PdH (Fm-3m) was studied in PBEsol, where its isotropic shear modulus equals 46.4 GPa, its isotropic Young's modulus equals 129 GPa, its isotropic Poisson's ratio equals 0.394, its elastic constant C11 equals 241 GPa, its elastic constant C12 equals 185 GPa and its elastic constant C13 equals 185 GPa.
LiSrBO3 (No. 14) was studied in optB88-vdW, where its lattice constant a equals 6.479 Å, its lattice constant b equals 6.718 Å, its lattice constant c equals 7.704 Å and its cell angle β equals 122.52 degrees. In experiments on it, a = 6.476, b = 6.684 Å (diffraction, on the paper's own axes).
zinc-blende CuCl (F-43m) was studied in PBE+D3, where its bulk modulus equals 57 GPa. As measured, it has a bulk modulus of 38.1 GPa (powder, high-pressure neutron diffraction).
Within rev-vdW-DF2, K2EuSiSe5 (P21/c) is found to have a spin moment of Eu of 6.74 μB.
Within HSE06, the palladium selenide PdSe (No. 135) is found to have a calculated band gap of 0.95 eV. When PdSe (P42/m) is measured, the band gap is 0.2 eV (thermal gap).
Within PBEsol, orthorhombic LaInO3 (No. 62) is found to have a lattice constant a of 5.941 Å, a lattice constant b of 8.212 Å and a lattice constant c of 5.698 Å. Experimentally, LaInO3 (Pnma) has a = 5.94, b = 8.216, c = 5.723 Å (295 K, diffraction, on the paper's own axes).
Within BEEF-vdW, face-centered cubic Au is found to have a bulk modulus of 114 GPa. Experimentally, Au (Fm-3m) has a bulk modulus of 173.2 GPa (fcc, 293 K).
PbCl2-type ThS2 was studied in MACE-MPA-0 (a learned potential that was trained on PBE), at its own relaxed structure and not DFT's, where its volume equals 22.4 Å³ per atom. As measured, it has a volume of 22.29 Å³/atom (diffraction).
the cesium cerium cadmium selenide CsCeCdSe3 (No. 63) was studied in optB86b-vdW, where its spin moment of Ce equals 0.99 μB.
Within PBE+U, pyrite-type MnTe2 (Pa-3) is found to have a formation energy of -0.36 eV per atom. As measured, it has a formation enthalpy of -125.6 kJ/mol, or -0.4339 eV/atom.
the barium iridium oxide BaIrO3 (No. 221) was studied in PBEsol, where its net magnetic moment equals 0.00 μB per atom. In the lab, BaIrO3 (9R, C2/m) shows a saturation moment per atom of 0.006 μB (single crystal, weak ferromagnetism, approximate, below Tc).
Within PBE, C40 VSi2 is found to have a spin moment of V of 0.00 μB.
Within PBE, AlB2-type CrB2 is found to have a spin moment of Cr of 1.19 μB. Experiment gives CrB2 (P6/mmm) an ordered moment of 0.5 μB (hexagonal C32 (AlB2-type), single crystal, for Cr, neutron scattering).
chalcopyrite LiGaTe2 (on the r2SCAN+rVV10 structure) was studied in G0W0 from r²SCAN, where its calculated band gap equals 2.95 eV. In experiments on LiGaTe2 (I-42d), the band gap is 2.31 eV (chalcopyrite).
Within r²SCAN0, SnGeS3 (No. 14) (on the r2SCAN+rVV10 structure) is found to have a calculated band gap of 3.01 eV. Experimentally, it has a band gap of 2.23 eV.
FeSO4 (Pnma) was studied in r²SCAN+D4, where its formation energy equals -1.51 eV per atom. In the lab, FeSO4 (phase not stated) shows a formation enthalpy of -928.4 kJ/mol, or -1.604 eV/atom (298 K).
B2 NiAl was studied in rev-vdW-DF2, where its lattice constant a equals 2.879 Å. As measured, it has a = 2.887 Å (B2).
Within r²SCAN+rVV10, the cadmium antimonide CdSb (No. 61) is found to have a lattice constant a of 6.495 Å, a lattice constant b of 8.283 Å and a lattice constant c of 8.573 Å. When CdSb (Pbca) is measured, a = 6.47 Å (300 K, on the paper's own axes).
Within r2SCAN, the cadmium phosphide CdP4 (No. 14) is found to have a calculated band gap of 0.62 eV. In experiments on CdP4 (P21/c), the band gap is 1.0 eV (monoclinic).
calcite-type GaBO3 (R-3c) was studied in r2SCAN, where its volume equals 8.6 Å³ per atom. In the lab, it shows a volume of 8.53 Å³/atom (100 K, diffraction).
Within BEEF-vdW, CuHg(SeO3)2 (No. 14) is found to have a lattice constant a of 7.708 Å, a lattice constant b of 11.163 Å, a lattice constant c of 7.649 Å and a cell angle β of 94.97 degrees.
Within RPBE, Ca2N (R-3m) is found to have a lattice constant a of 3.649 Å and a lattice constant c of 19.527 Å. Experimentally, it has a = 3.627, c = 18.972 Å (298 K, diffraction).
KCN (Pmmn) was studied in PBEsol, where its formation energy equals -0.22 eV per atom. Experiment gives KCN (Fm-3m) a formation enthalpy of -113 kJ/mol (298 K).
HgTe (F-43m) was studied in r²SCAN+D3, where its formation energy equals -0.18 eV per atom. When it is measured, the formation enthalpy is -33.9 kJ/mol (298 K).